First-principles data

Formula & Symmetry & Case & Method & Remark & Result & measured \\
\hline
FrLiMgTe$_2$ & I$\bar{4}$m2 & neutral Li vacancy ($\mathrm{V_{Li}}$), cell size N$_{atoms}$ = 25 & DFT (PBEsol) & doubtful: the moment doesn't fit the electron count, so bands are partly filled on this k-mesh & calculated widest band gap in the vicinity of the Fermi level 2.203 eV; calculated energy separation between the highest filled and lowest empty states 0.000 eV & - \\
Mg$_3$Cd$_3$SSe$_5$ & Cm & Ga atom occupying a Cd lattice site ($\mathrm{Ga_{Cd}}$) (site 2 of 3), 1/9 substitution & mBJ & - & calculated widest band gap in the vicinity of the Fermi level 2.509 eV; calculated energy separation between the highest filled and lowest empty states 0.000 eV & - \\
ordered PbS$_{0.25}$Se$_{0.75}$ & P2$_1$/m & neutral S vacancy ($\mathrm{V_{S}}$), cell size N$_{atoms}$ = 32 & hybrid DFT (HSE06) & - & calculated widest band gap in the vicinity of the Fermi level 0.213 eV; calculated energy separation between the highest filled and lowest empty states 0.213 eV & - \\
CaPdF$_5$ & C2/c & O atom occupying a F lattice site ($\mathrm{O_{F}}$) (site 1 of 3), O doping level: 10% & hybrid DFT (HSE06) & - & calculated widest band gap in the vicinity of the Fermi level 2.864 eV; calculated energy separation between the highest filled and lowest empty states 2.172 eV; total spin magnetic moment of the cell 1 μ_B; largest atomic spin magnetic moment 0.664 μ_B & - \\
PdNiF6 & R-3 & Co substituting for Ni, 1 in 4 & DFT-LDA & doubtful & calculated widest band gap in the vicinity of the Fermi level 0.201 eV & - \\
CaNb$_2$O$_6$ & C2/m & neutral Ca vacancy ($\mathrm{V_{Ca}}$), cell size N$_{atoms}$ = 36 & DSH & - & calculated widest band gap in the vicinity of the Fermi level 3.247 eV; calculated energy separation between the highest filled and lowest empty states 1.961 eV; total spin magnetic moment of the cell 2 μ_B; largest atomic spin magnetic moment 0.679 μ_B & - \\
ordered Sc$_{0.625}$In$_{0.375}$N & Amm2 & - & r2SCAN0 & - & calculated widest band gap in the vicinity of the Fermi level 3.225 eV; calculated energy separation between the highest filled and lowest empty states 3.225 eV & - \\
ordered Sc$_{0.25}$Ga$_{0.5}$Al$_{0.25}$N & Pm & - & hybrid DFT (HSE06) & - & calculated widest band gap in the vicinity of the Fermi level 4.048 eV; calculated energy separation between the highest filled and lowest empty states 4.048 eV & - \\
ordered AlP$_{0.25}$As$_{0.25}$Sb$_{0.5}$ & Amm2 & - & mBJ & - & calculated widest band gap in the vicinity of the Fermi level 1.341 eV; calculated energy separation between the highest filled and lowest empty states 1.341 eV & - \\
two-layer pseudowollastonite (CaSiO$_3$) & C2/c & Pt atom occupying a Si lattice site ($\mathrm{Pt_{Si}}$) (site 1 of 2), 1/6 substitution & DFT (PBEsol) & - & calculated widest band gap in the vicinity of the Fermi level 1.881 eV; calculated energy separation between the highest filled and lowest empty states 0.344 eV & - \\
Lu$_2$O$_2$Se & P6$_3$/mmc & - & hybrid DFT (HSE06) & - & calculated widest band gap in the vicinity of the Fermi level 2.983 eV; calculated energy separation between the highest filled and lowest empty states 2.983 eV & - \\
Sr$_4$RuGaO$_8$ & Cmmm & neutral Sr vacancy ($\mathrm{V_{Sr}}$) (site 1 of 2), cell size N$_{atoms}$ = 28 & PBE0-1/3 & not the ground state; doubtful: the run may have ended in a false, metastable or unconverged electronic or spin state & calculated widest band gap in the vicinity of the Fermi level 1.408 eV; calculated energy separation between the highest filled and lowest empty states 0.000 eV; largest atomic spin magnetic moment 1.452 μ_B & - \\
InGa$_5$Sb$_6$ & P3m1 & neutral antisite In on the Ga sublattice ($\mathrm{In_{Ga}}$) (site 1 of 5), cell size N$_{atoms}$ = 48 & r2SCANh & - & calculated widest band gap in the vicinity of the Fermi level 0.571 eV; calculated energy separation between the highest filled and lowest empty states 0.571 eV & - \\
β-TaNO & - & Al atom occupying a Ta lattice site ($\mathrm{Al_{Ta}}$), 1/8 substitution & evGW0@PBEsol & - & calculated widest band gap in the vicinity of the Fermi level 2.433 eV; calculated energy separation between the highest filled and lowest empty states 2.433 eV & undoped TaNO (P21/c): band gap = 2.4 eV (powder, metal-loaded photocatalyst) \\
cubic Hf3N4 & I-43d & Na substituting for Hf, 1 in 12 & hybrid DFT (HSE06) & - & calculated widest band gap in the vicinity of the Fermi level 2.264 eV; calculated energy separation between the highest filled and lowest empty states 0.000 eV & undoped Hf3N4 (I-43d): band gap = 2.05 eV (soft X-ray absorption and emission spectroscopy) \\
polar orthorhombic HfO$_2$ & Pca2$_1$ & F atom occupying an O lattice site ($\mathrm{F_{O}}$) (4-fold site), 1/16 substitution & hybrid DFT (HSE06) & - & calculated widest band gap in the vicinity of the Fermi level 5.706 eV; calculated energy separation between the highest filled and lowest empty states 0.000 eV & undoped HfO2 (amorphous): band gap = 5.7 eV (electron energy loss spectroscopy) \\